DFT results

We ran HSE06 on B3 AlSb and found that its calculated lowest direct bandgap is 2.25 eV, its calculated Eg (with SOC) is 1.55 eV, its density is 4.20 g/cm3 and its energy relative to the most stable decomposition products is -289 meV atom⁻¹. As measured, AlSb (F-43m) has a smallest direct gap of 2.3 eV (zincblende, 295 K, critical point E0, electroreflectance), a band gap of 1.58 eV (zincblende, 300 K) and a density of 4218 kg/m³ (298 K).
We ran HSE06 on CuTaW3Se2S6 (space group P63mc) and found that its calculated lowest direct bandgap is 1.52 eV.
We ran HSE06 on Ba3Cu2In2O5Se2 (space group I4/mmm, no. 139) and found that its calculated lowest direct bandgap is 0.98 eV and its calculated Eg (with SOC) is 0.90 eV. As measured, it has a band gap of 1.32 eV (powder, diffuse reflectance).
We ran HSE06 on BaAcSiO3N (space group Pnma, no. 62) and found that its calculated lowest direct bandgap is 4.10 eV.
We ran HSE06 on potassium tin oxide (K2Sn3O7) (space group P-1, no. 2) and found that its calculated lowest direct bandgap is 4.10 eV.
When indium aluminum nitride (InAlN2) (space group Pmc21, no. 26) is calculated with HSE06, the calculated lowest direct bandgap is 2.51 eV and the calculated Eg (with SOC) is 2.51 eV. When Al0.5In0.5N (alloy, wurtzite, P63mc) is measured, the optical gap is 2.56 eV (film, sputtered on sapphire, degenerate n-type 10^20-10^21 cm-3, Burstein-Moss shifted).
We ran HSE06 on MgZn2Te2Se (space group P3m1, no. 156) and found that its calculated lowest direct bandgap is 2.35 eV.
When barium tin sulfide (BaSnS2) (space group P21/c, no. 14) is calculated with HSE06+D3, the calculated lowest direct bandgap is 2.32 eV, the calculated Eg (with SOC) is 2.16 eV, the density is 4.97 g/cm3 and the energy relative to the most stable decomposition products is 86 meV atom⁻¹. When it is measured, the band gap is 2.4 eV (monoclinic) and the density is 4.65 g/cm³ (monoclinic, calculated from X-ray cell).
We ran r²SCAN on Se8O15 (space group C2, no. 5) and found that its calculated lowest direct bandgap is 1.36 eV.
We ran HSE06 on SrSn3F12 (space group C2) and found that its calculated lowest direct bandgap is 5.45 eV and its calculated Eg (with SOC) is 4.99 eV.
When DyIn3O6 (space group Pcca) is calculated with HSE06 (remark: 4f levels left out), the calculated lowest direct bandgap is 3.06 eV and the calculated Eg (with SOC) is 3.06 eV.
When potassium gallium telluride (KGaTe2) (space group I4/mcm, no. 140) is calculated with HSE06, the calculated lowest direct bandgap is 1.70 eV and the calculated Eg (with SOC) is 1.26 eV.
When PdHf2S4 (space group C2/m) is calculated with r²SCAN, the calculated lowest direct bandgap is 0.64 eV.
When CsSiF5 (space group R3m, no. 160) is calculated with HSE06, the calculated lowest direct bandgap is 7.89 eV.
We ran HSE06 on Mg4Sb2O9 (space group P-3c1, no. 165) and found that its calculated lowest direct bandgap is 4.97 eV, its calculated Eg (with SOC) is 4.93 eV, its density is 5.00 g/cm3 and its energy relative to the most stable decomposition products is -15 meV atom⁻¹.
When neodymium copper antimonide (Nd3Cu3Sb4) (space group I-43d, no. 220) is calculated with HSE06 (remark: 4f levels left out), the calculated lowest direct bandgap is 0.55 eV.
We ran r2SCANh on Mg3N2 (space group Ia-3) and found that its calculated lowest direct bandgap is 2.88 eV, its density is 2.76 g/cm3 and its energy relative to the most stable decomposition products is -371 meV atom⁻¹. Experiment gives it a band gap of 2.8 eV (anti-bixbyite) and a density of 2.712 g/cm³ (Mn2O3 type).
We ran HSE06 on NaLiBaGeO4 (space group I-4) and found that its calculated lowest direct bandgap is 5.60 eV, its density is 4.59 g/cm3 and its energy relative to the most stable decomposition products is 6 meV atom⁻¹.
When lithium ruthenium hydride (Li4RuH6) (space group P4/mnc, no. 128) is calculated with HSE06, the calculated lowest direct bandgap is 3.97 eV.
When SrTeO3 (space group P21/m) is calculated with HSE06, the calculated lowest direct bandgap is 3.17 eV.
When indium gallium aluminum arsenide (InGa2AlAs4) (space group Pmn21, no. 31) is calculated with HSE06, the calculated lowest direct bandgap is 1.42 eV.
We ran HSE06 on HfGeTe4 (space group Cmc21, no. 36) and found that its calculated lowest direct bandgap is 0.87 eV and its calculated Eg (with SOC) is 0.65 eV. Experiment gives it a band gap of 0.6 eV (UV-vis-NIR absorption).
We ran HSE06 on ScI2Cl (space group C2/m, no. 12) and found that its calculated lowest direct bandgap is 3.07 eV and its calculated Eg (with SOC) is 2.92 eV.
When ytterbium beryllium nitride (YbBe2N2) (space group I4/mcm, no. 140) is calculated with HSE06, the calculated lowest direct bandgap is 1.52 eV and the calculated Eg (with SOC) is 0.96 eV.